Simulation summary

| Crystal | Space group | System | Functional | Remark | Result | lab value |
|---|---|---|---|---|---|---|
| SnWO5 | I4mm | - | DFT (LDA) | - | theoretical bandgap 1.7 eV | - |
| Mg3ZnO4 | Pm-3m | +2% biaxial strain in the (001) plane | rigid-ion Morse (force field) | without LO-TO splitting | top zone-centre optical mode 653 cm-1 | - |
| TaWS2Te2 | - | free-standing 2D crystal | DFT (PBEsol) | doubtful | workfunction 5.6 eV | - |
| Bi3TiAl2O9 | P4/mmm | - | DFT (PBEsol) | - | mean atomic volume 11 Å³/atom | - |
| Ba3HfSn2O9 | Cmmm | - | PBEsol+U | doubtful | hole effective mass (harmonic mean over directions) 1.078 mₑ | - |
| Sn5Ge6Si3 | R3m | - | DFT (PBEsol) | - | mean atomic volume 26 Å³/atom | - |
| NbSi2 | I4/mmm | on the lattice of MoSi2 | DFT (PBE) | - | D(E) averaged from about 0.2 eV below to about 0.2 eV above EF 0.317 states/eV per atom; average vF 6.827 10⁵ m/s | - |
| TaMoSeTe3 | P-3m1 | - | rev-vdW-DF2 | - | theoretical bandgap 0.0 eV | - |
| Ca2Hg3Si | R-3m | - | DFT (PBE) | - | crystallographic density Dx 8.045 g/cc; ⟨dNN⟩ 3.117 Å; lattice parameter a 5.903 Å; c 14.57 Å; average nearest-neighbor distance at the 6-coordinate Si site 2.966 Å | - |
| rock-salt SrS | Fm-3m | - | DFT (LDA) | - | mean atomic volume 26 Å³/atom | volume = 27.26 Å³/atom (diffraction) |
| fcc Ni | - | - | DFT (r2SCAN) | - | mean atomic volume 11 Å³/atom | volume = 10.94 Å³/atom (293 K, diffraction) |
| Ti4WCN4 | Imm2 | - | SevenNet-0 (machine-learned potential) | - | formation energy from the elements -1.3 eV per atom | - |
| Ta2NbWSe8 | P2/m | - | PW91 | - | D(E) averaged from about 0.4 eV below to about 0.4 eV above EF 0.655 states/eV per atom | - |
| As2AlB3N6 | P3m1 | at 8 GPa | GFN1-xTB (tight binding) | - | mean atomic volume 9 Å³/atom | - |
| Mo3IrCuAl3 | P3m1 | +2% biaxial strain in the (0001) plane | DFT (r2SCAN) | - | theoretical bandgap 0.0 eV | - |
| In4GaSb5 | R3m | +0.5% uniaxial strain along [11-20] | PET-OMAD-S (machine-learned potential) | - | mean atomic volume 33 Å³/atom | - |
| Ca2CoF6 | Cmce | - | PBE+U | - | formation energy from the elements -3.6 eV per atom | - |
| HfGeSi2N4O2 | P1 | on the lattice of TiGeSi2N4O2 | hybrid DFT (HSE06) | - | theoretical bandgap 5.2 eV | - |
| Ni6Si2Ge | P-6 | at 15 GPa | DFT (PBE) | - | theoretical bandgap 0.0 eV | - |
| CrN | P63/mmc | - | RPBE | - | D(E) averaged from about 0.2 eV below to about 0.2 eV above EF 0.775 states/eV per atom | - |
| ScAu2NiO4 | P-3m1 | - | MACE-MPA-0 (machine-learned potential) | not the ground state | softest optical mode frequency at q = 0 (negative if unstable) 62.34 cm-1 | - |
| NiCo2Te4 | Fd-3m | - | DFT (PBEsol) | - | theoretical bandgap 0.0 eV | - |
| Sn3SiO8 | R-3 | - | rigid-ion Morse (force field) | - | elastic tensor component C44 100.6 GPa; ν_VRH 0.304; longitudinal wave velocity of the polycrystalline aggregate 7.594 km/s; transverse sound velocity vt of the polycrystalline aggregate 4.027 km/s; ΘD (elastic) 616.2 K | - |
| MgCdAlGa3S8 | R3m | - | DFT (PBEsol) | - | theoretical minimum direct band gap 1.550 eV | - |
| Au4In7Sn | P-43m | - | r²SCAN+D3(BJ) | doubtful: it includes the strain energy of another functional's geometry | formation energy from the elements -0.3 eV per atom | - |
| WMo3N4 | P-3m1 | - | PET-MAD-S 1.6 (machine-learned potential) | without LO-TO splitting | top zone-centre optical mode 582 cm-1 | - |
| Nd2CuO4 | I4/mmm | +1.5% uniaxial strain along [100] | DFT (PBEsol) | - | D(E) averaged from about 0.2 eV below to about 0.2 eV above EF 1.633 states/eV per atom; spin polarisation in the vicinity of the Fermi level 95.38 %; maximum local spin moment 2.721 μ_B; E_strain 1.618 meV per atom; uniaxial stress (tension positive) 2.848 GPa | unstrained Nd2CuO4 (I4/mmm): ordered moment = 1.3 μB (for Nd, 0.4 K, neutron diffraction) |
| TiVO4 | I-4m2 | started as I-4m2 | DFT (PBE) | - | formation energy from the elements -2.7 eV per atom | - |
| SnSi3 | P3m1 | - | DFT (PBEsol) | - | mean atomic volume 23 Å³/atom | - |
| AlB3P4 | P-43m | +1.5% uniaxial strain along [111] | DFT (PBEsol) | - | lattice parameter a 4.801 Å; crystallographic density Dx 2.752 g/cc; ⟨dNN⟩ 2.051 Å; shortest P–X distance (X in the first shell) 2.023 Å; longest center-to-vertex distance in the P coordination polyhedron 2.243 Å | - |
| Co3PtSi4 | R3 | - | GFN1-xTB (tight binding) | - | mean atomic volume 13 Å³/atom | - |
| TlInBi2 | P4/mmm | - | DFT (PBEsol) | - | formation energy from the elements 0.0 eV per atom | - |